Within r2SCAN, SmIr₄B₄ (P4₂/n, tetragonal) is found to have a ΔE_f of -0.6 eV/atom.
Within rev-vdW-DF2, Tl₂AgPS₄ (C222, orthorhombic) is found to have a ΔE_f of -0.3 eV/atom.
Within r2SCAN, TcO₂ (P2₁/c, monoclinic) (spin-unpolarized) is found to have a ΔE_f of -1.6 eV/atom. In experiments on TcO2 (monoclinic, P21/c), the formation enthalpy is -433 kJ/mol.
V5Si3 (I4/mcm) was studied in r2SCAN, where its ΔE_f equals -0.6 eV/atom. Measurements on it find a formation enthalpy of -115 kcal/mol (tetragonal, 298 K).
Within PBEsol, ZrRe₅₃ (P6̄m2, hexagonal) is found to have a ΔE_f of 0.0 eV/atom.
Within r2SCAN, Heusler Co₂TiSn (Fm3̄m, cubic) is found to have a ΔE_f of -0.4 eV/atom. When it is measured, the formation enthalpy is -154 kJ/mol (powder, 298 K, high-temperature direct synthesis calorimetry).
CsLaRh₄As₄ (P4mm, tetragonal) was studied in r2SCAN+rVV10, where its ΔE_f equals -0.7 eV/atom.
Within r2SCAN+rVV10, B19 VPt (Pmma, orthorhombic) (spin-unpolarized) is found to have a ΔE_f of -0.6 eV/atom.
K2BaTe2 (P-3m1) was studied in r2SCAN+rVV10, where its ΔE_f equals -1.5 eV/atom.
Within r2SCAN, EuOs2P2 (I4/mmm) is found to have a ΔE_f of -0.8 eV/atom.
Within PBE, ThAu₂Sn (Fm3̄m, cubic) is found to have a ΔE_f of -0.6 eV/atom.
Within r2SCAN, HoPt (Pnma) is found to have a ΔE_f of -1.4 eV/atom. As measured, it has a formation enthalpy of -243.5 kJ/mol (298 K, high temperature calorimetry).